Computed values

We ran optB88-vdW on AgCo in P3m1, no. 156 (using the CoCu cell parameters) and found that its computed band gap is 0.00 eV.

When ordered Mg<sub>0.5</sub>Hg<sub>0.5</sub>GeAs<sub>2</sub> in I-4, no. 82 is calculated with TASK, the computed band gap is 0.82 eV.

When Hf4Se5S3 in Pm (Pm order with 54% unlike pairs) is calculated with HSE06+D3, the computed band gap is 1.09 eV.

We ran r2SCANh on orthorhombic BaSi<sub>2</sub> in Pnma, no. 62 (+3.6% (100) biaxial strain, out-of-plane dimension fixed) and found that its computed band gap is 1.55 eV. Measurements on unstrained BaSi2 (Pnma) find a band gap of 1.3 eV.

We ran HSEsol on ordered Os<sub>2</sub>Si<sub>1.5</sub>Ge<sub>1.5</sub> in C222, no. 21 and found that its computed band gap is 1.35 eV.

We ran HSE06 on Li2CdGeS4 in I-42m and found that its computed band gap is 3.45 eV. When Li2CdGeS4 (Pmn21) is measured, the optical gap is 3.15 eV (powder, direct, diffuse reflectance).

We ran r²SCAN on Ti<sub>3</sub>C<sub>2</sub>Si in P6<sub>3</sub>/mmc, no. 194 and found that its computed band gap is 0.00 eV. When it is measured, the band gap is 0 eV (a metal, no gap).

We ran PBEsol on MoSi2-type PdTi<sub>2</sub> in I4/mmm, no. 139 (+1.5% [001] uniaxial strain, lateral dimensions fixed) and found that its computed band gap is 0.00 eV.

We ran rev-vdW-DF2 on Pd<sub>3</sub>SeS<sub>5</sub> in R3, no. 146 and found that its computed band gap is 0.00 eV.

We ran HSE06 on AlNiPdTi in P-6m2, no. 187 ((10-10) plane strained biaxially by +2%) and found that its computed band gap is 0.00 eV.

When Al<sub>5</sub>Co in P-3m1, no. 164 (using the PtAl<sub>5</sub> cell parameters) is calculated with WC, the computed band gap is 0.00 eV.

We ran r²SCAN on SnPb<sub>4</sub>Se<sub>2</sub>Te<sub>3</sub> in R3m, no. 160 and found that its computed band gap is 0.60 eV.

We ran SCAN0 on Al8P7As in Fmm2 and found that its computed band gap is 3.07 eV.

When B8 BeSe (at 6 GPa) is calculated with HISS, the computed band gap is 1.27 eV. Experiment gives BeSe (F-43m) at ambient pressure a band gap of 4.0 eV.

When MgZn5Se6 in R3 (on the lattice of MgCd5Se6) is calculated with HSE06, the computed band gap is 1.77 eV.

When AuCaAs in P-6m2, no. 187 (ε_[1-100] = +2.4%, uniaxial) is calculated with PBEsol+D3(BJ), the computed band gap is 0.00 eV.